As measured, BaSnO3 (Pm-3m) has a volume of 13.87 Å³/atom (diffraction). Calculations on cubic BaSnO3 in Pm-3m with r²SCAN+D4 yield a volume of 14.0 Å³ per atom.
When Nb2CAs (P63/mmc) is measured, the bulk modulus is 224 GPa (MAX phase). With PBEsol, Reuss's bound at 300 K, on the crystal relaxed again in that, we obtain for Nb2CAs MAX phase in P6_3/mmc a bulk modulus of 215 GPa.
In experiments on IrS2 (Pnma), the cohesive energy is 4.77 eV per atom. With RPA, we obtain for IrS2 in Pnma (on the r2SCAN structure) a cohesive energy of 4.69 eV per atom.
As measured, RhAl (Pm-3m) has a = 2.981 Å (B2). With BEEF-vdW, we obtain for CsCl-type RhAl a lattice constant a of 3.009 Å.
Experiment gives RbSb (P212121) a band gap of 0.88 eV. Calculations on RbSb in P212121 (on the r2SCAN+rVV10 structure) with hybrid DFT (HSE06) yield a computed band gap of 1.13 eV.
With B3LYP, we obtain for HoIr in Pm-3m (remark: in its own antiferromagnetic order; 4f moments left out) a net moment of 0.00 μB per atom.
When BaMoO4 (I41/a) is measured, the optical gap is 4.3 eV (scheelite, powder, solid-state synthesis at 900 C, crystallite size 154 nm, UV-Vis absorption). With QSGW with the vertex, we obtain for tetragonal BaMoO4 (structure relaxed at the r²SCAN level) a computed least direct gap of 7.31 eV.
Measurements on Tl4CdI6 (P4/mnc) find a volume of 37.16 Å³/atom (293 K, diffraction). Calculations on tetragonal Tl4CdI6 in P4/mnc with DFT (PBEsol) yield a volume of 35.4 Å³ per atom.